DFT results

rhombohedral Ba2BiO6Ta in #148 / evGW0@PBEsol / calculated energy gap 3.69 eV [lab value: Ba2BiO6Ta (R-3): band gap 3.2 eV (film, 40 nm, optical absorption)]
orthorhombic CdHg3Se2Te2 in #35, same cell size and shape as MgHg3Se2Te2 / B1WC (remark: doubtful: the k-mesh, or the interpolation on it, may be too coarse) / calculated energy gap 0.41 eV